{"formula": "tetragonal Ti2BaAs2O", "sg": "P4/mmm", "case": "Hf_Ti, 1 of 8 replaced", "xc": "DFT-PBE", "density of states within about 0.4 eV of the Fermi level [states/eV per atom]": 0.572}
{"formula": "orthorhombic SiO2", "sg": "Pna2_1", "case": "(010) surface, 10.6 Å thick layer", "xc": "DFT-PBEsol", "calculated band gap [eV]": 3.76, "measured": "bulk SiO2 (amorphous, fused silica): band gap 8.9 eV"}
{"formula": "orthorhombic Sn5CGe4", "sg": "Imm2", "xc": "PET-OMat-S (machine-learned potential)", "shear modulus (Hill average) [GPa]": 32.26, "Young's modulus (Hill average) [GPa]": 80.16, "highest zone-centre vibration of the computed cell [cm⁻¹]": 507.2}
{"formula": "rhombohedral Al2Ru4NbTi", "sg": "R-3m", "case": "neutral Ru_Al, 32-atom cell, chemical potentials of the pure elements", "xc": "r²SCAN+SOC", "remark": "doubtful: it includes the strain energy of another functional's geometry", "defect formation energy [eV]": 2.74}
{"formula": "antifluorite Na2Te", "case": "(111) surface, 8.4 Å thick layer", "xc": "DFT-PBEsol", "mean distance to the nearest neighbour [Å]": 3.099, "distance between the film's outermost nuclei [Å]": 5.994, "shortest distance between two atoms [Å]": 3.077}
{"formula": "ZrSnS4", "sg": "C2/m", "case": "sheet, 1 layer", "xc": "MACE-MPA-0 (machine-learned potential)", "remark": "doubtful: it includes the strain energy of another functional's geometry", "energy of formation [eV/atom]": -0.90}
{"formula": "epsilon-FeSi", "sg": "P2_13", "case": "(001) surface, 4.5 Å thick layer", "xc": "DFT-PBEsol", "remark": "doubtful", "ionization energy [eV]": 4.79}
{"formula": "cubic Pt3Gd", "sg": "Pm-3m", "case": "(111) surface, 4.7 Å thick layer", "xc": "DFT (r2SCAN)", "net moment [μB/atom]": 1.76}
{"formula": "O3-type NaCrS2", "sg": "R-3m", "case": "(11-20) surface, 8.8 Å film", "xc": "BLYP", "net moment [μB/atom]": 0.75}
{"formula": "Al3BN4", "case": "sheet", "xc": "DFT (r2SCAN)", "electron affinity [eV]": 2.06}
{"formula": "LaLu5ScAlO12", "sg": "Cm", "xc": "DFT-PBE", "remark": "doubtful: it includes the strain energy of another functional's geometry", "energy of formation [eV/atom]": -3.35}
{"formula": "orthorhombic PdPtSi2", "sg": "Pmn2_1", "xc": "DFT-PBEsol", "energy of formation [eV/atom]": -0.67}
{"formula": "BaAlBTiO6", "sg": "R3", "xc": "DFT-PBEsol", "remark": "doubtful", "hole mass (harmonic mean over directions) [m_e]": 6.331}
{"formula": "orthorhombic ordered W0.125Mo0.875N", "sg": "Pmm2", "case": "Ta_Mo (site 3 of 5), 1 of 14 replaced", "xc": "DFT (r2SCAN)", "substitution energy [eV]": -1.33}
{"formula": "monoclinic NbLiO3", "sg": "C2/m", "xc": "DFT (r2SCAN)", "remark": "doubtful", "hole mass (harmonic mean over directions) [m_e]": 1.461}
{"formula": "AgCuAl3", "sg": "P3m1", "case": "(11-20) surface, 4.2 Å film", "xc": "PET-MAD-S 1.6 (machine-learned potential)", "surface energy [J/m2]": 0.98}
{"formula": "perovskite BaZrS3", "sg": "Pnma", "case": "(100) surface, 10.6 Å film", "xc": "DFT-PBEsol", "calculated band gap [eV]": 0.95, "measured": "bulk BaZrS3 (perovskite, Pnma): band gap 1.73 eV (direct, UV-Vis and photoluminescence)"}
{"formula": "Ba3CdF8", "sg": "Pm", "case": "La substituting for Ba (site 1 of 3), 1 in 6", "xc": "PBE+D3(BJ)", "remark": "doubtful: it includes the strain energy of another functional's geometry", "substitution energy [eV]": 0.12}
{"formula": "monoclinic ordered In0.8Ga0.2As", "sg": "Cm", "case": "neutral v_In (site 3 of 4), supercell of 30 atoms", "xc": "WC", "net spin moment of the cell [μB]": 1.096, "largest spin moment on one atom [μB]": 0.213}
{"formula": "CdZnSSe", "sg": "R3m", "case": "(11-20) surface, 10.0 Å film", "xc": "Stillinger-Weber (force field)", "surface energy [J/m2]": 0.85}
{"formula": "MgTa2O6", "sg": "P42/mnm", "xc": "HSE06@PBE", "calculated smallest direct gap [eV]": 4.821, "measured": "optical gap 4.28 eV (at an unstated temperature, from the absorption edge in transmission, on a single crystal)"}
{"formula": "B20 NiSi", "sg": "P213", "xc": "vdW-DF2", "density of states within about 0.2 eV of the Fermi level [states/eV per atom]": 0.322}
{"formula": "Si4CGe3", "sg": "Amm2", "case": "neutral C-on-Si antisite (next to 2 C), 32-atom cell, from the pure elements", "xc": "PET-MAD-S 1.6 (machine-learned potential)", "defect formation energy [eV]": 3.72}
{"formula": "delafossite CoPtO2", "case": "(11-20) surface, 5.6 Å thick layer", "xc": "DFT (LDA)", "net moment [μB/atom]": 0.23}